We ran PBEsol on CsRbLi₄Cl₆ (C2/m) and found that its hole effective mass mh* harmonically averaged over directions is 1.138 m0.
We ran PBEsol on Cu₂ZnZrS₄ (I-42m) (remark: doubtful) and found that its electron band mass is 0.71 m0.
We ran HSE06@PBE on InAl3As4 (P-4m2) and found that its computed E_gap is 1.74 eV.
We ran PBE on a sheet of Mo2SSe3 (+4% uniaxial strain along a shortest lattice vector, other dimensions held) (remark: doubtful) and found that its ionization energy is 5.32 eV.
When Al2AsSb (R3m) (+1.6% biaxial strain in the (10-10) plane) is calculated with PBEsol, the volume per atom is 26.6 Å³ per atom.
We ran PBE+D3(BJ) on α-CuInSe₂ (uniaxial strain ∥ [001]: +2%) and found that its volume per atom is 24.9 Å³ per atom. Measurements on unstrained CuInSe2 (I-42d) find a volume of 24.24 Å³/atom (diffraction).
We ran r2SCAN on NbWMo₂S₈ (Pmm2) and found that its density of electronic states g(E) within roughly 0.4 eV on either side of the Fermi level is 0.218 states/eV per atom.
When CrGa₄ (C2/m) (+1% equibiaxial strain in (001)) is calculated with PBE, the longest Cr–neighbour distance in the first coordination sphere is 2.946 Å and the strain component in the direction normal to (001) is -0.769 %.
We ran PBEsol on PtTiSi₂ (Pmn2₁) and found that its calculated density is 8.212 g cm⁻³, its mean nearest-neighbour distance is 2.511 Å, its unit-cell parameter a is 3.545 Å, its b is 5.467 Å, its unit-cell parameter c is 6.242 Å and its average nearest-neighbor distance at the 10-coordinate Ti site is 2.694 Å.
We ran PBEsol on B₂NP (R3m) (+0.8% equibiaxial strain in (11-20)) (remark: without LO-TO splitting) and found that its maximum zone-center phonon frequency (no LO-TO splitting) is 966 cm⁻¹.
We ran LDA on Ni₂STe (Cm) and found that its density of electronic states g(E) within roughly 0.4 eV on either side of the Fermi level is 0.710 states/eV per atom.
We ran WC on Sr₂ScTaO₆ (Pmm2) and found that its electron band mass is 0.43 m0.
When Pb2ScNbO6 (P4/mmm) is calculated with GW (G0W0@PBE), the computed Eg^dir is 2.625 eV. In experiments on Pb2ScNbO6 (alloy, Pm-3m), the band gap is 3.2 eV (optical absorption edge).
When ScCu₄In₃O₈ (C2/m) (+1.6% equibiaxial strain in (001), other strain components zero) is calculated with PBE, the ⟨σ∥⟩ (tension positive) is 4.950 GPa.
We ran r²SCAN+rVV10 on shcherbinaite (V₂O₅) and found that its computed Eg^dir is 2.310 eV. Measurements on it find a smallest direct gap of 2.3 eV (powder, diffuse reflectance).
When Hf₄ZrC₅ (R-3m) (+2% equibiaxial strain in (0001)) is calculated with PET-OMat-S (machine-learned potential), the volume per atom is 13.0 Å³ per atom.